Computed values

Q: What does r2SCAN meta-GGA give for CaCuZnAl in No. 160?
A: The atomic volume is 20.0 A^3/atom.

Task: estimate the r2SCAN meta-GGA result for the (111) face of Mn in No. 223 (thickness t = 4.1 Å) (remark: doubtful).
Answer: vacuum work function 3.48 eV
As measured, Mn (α, I-43m) has a work function of 3.83 eV.

Task: estimate the LAK result for Si on the Sb site in CsSnSb in No. 186 (substitution level 1/8) (remark: doubtful: the moment doesn't fit the electron count, so bands are partly filled on this k-mesh).
Answer: net spin magnetisation per cell 0.889 Bohr magnetons and highest spin moment of any atom 0.108 Bohr magnetons

Task: estimate the HSE06 hybrid DFT result for Ti on the Sb site in stephanite (Ag₅SbS₄) (substitution level 1/4).
Answer: computed maximum gap around the Fermi energy 1.488 eV, computed occupied-unoccupied gap 1.488 eV, net spin magnetisation per cell 1 Bohr magnetons and highest spin moment of any atom 0.698 Bohr magnetons
Experiment gives undoped Ag5SbS4 (stephanite, Cmc21) a band gap of 1.62 eV (powder, diffuse reflectance spectroscopy).